Simulation summary

At the WC level, Nb4CN2 (space group I4/mmm) shows a density of states within about 0.2 eV of the Fermi level of 0.474 states/eV per atom.
At the PET-OMAD-S (machine-learned potential) level, Hg₂SeTe (space group P4̄m2) shows an energy of mixing from HgTe and HgSe in the F-43m structure of 9.088 meV/atom.
According to rev-vdW-DF2, δ-titanium hydride has a computed band gap of 0.0 eV. When TiH2 (Fm-3m) is measured, the band gap is 0 eV (metallic, no gap).
At the GW (G0W0 from PBE) level, ZnTe (space group F-43m) (+3% biaxial strain in the (001) plane, other dimensions held) shows a computed band gap of 1.9 eV. Experimentally, unstrained ZnTe (F-43m) has a band gap of 2.26 eV (bulk).
According to WC, B2 AuZn (space group Pm-3m) (+1% uniaxial strain along [111], other dimensions held) has a resistivity times mean free path, ρλ (in the basal plane) of 8.175 10⁻¹⁶ Ω m² and a resistivity times mean free path, ρλ (along c) of 8.066 10⁻¹⁶ Ω m².
At the LDA level, MgSe₂Zn (space group P3m1) shows an elastic constant C13 of 40.16 GPa, an elastic constant C33 of 105.4 GPa, an elastic constant C44 of 16.13 GPa, a Poisson's ratio (Hill average) of 0.347, a longitudinal speed of sound in a polycrystal of 4.448 km/s and a transverse speed of sound in a polycrystal of 2.155 km/s.
According to PET-OMat-S+D3(BJ) (machine-learned potential), B2AsSb (space group R3m) has a volume of 16 Å³ per atom.
At the HSE06+D3(BJ) level, antifluorite sodium selenide (space group Fm3̄m) (uniaxially strained by +3% along [001]) shows a computed smallest direct gap of 2.953 eV.
At the r2SCAN level, cristobalite-type boron arsenate (space group I4̄) ((001) biaxial strain, ε = +0.5%) shows a strain normal to the (001) plane of -0.409 %.
At the PBEsol level, L10 CdPd shows a volume of 17 Å³ per atom. Experiment gives it a volume of 16.64 Å³/atom (diffraction).
At the r2SCAN level, hcp osmium shows a density of states within about 0.2 eV of the Fermi level of 0.573 states/eV per atom, a mean Fermi velocity of 8.195 10⁵ m/s, a Drude plasma energy (mean over directions) of 8.617 eV, a Drude plasma energy (in the basal plane) of 8.078 eV, a Drude plasma energy (along c) of 9.605 eV and a resistivity times mean free path, ρλ (mean over directions) of 5.590 10⁻¹⁶ Ω m².
At the GFN1-xTB (tight binding) level, zinc-blende GaP (space group F-43m) (-0.5% biaxial strain in the (001) plane) shows an energy relative to the unstrained cell of 0.375 meV/atom and a mean in-plane stress, positive in tension of -0.543 GPa.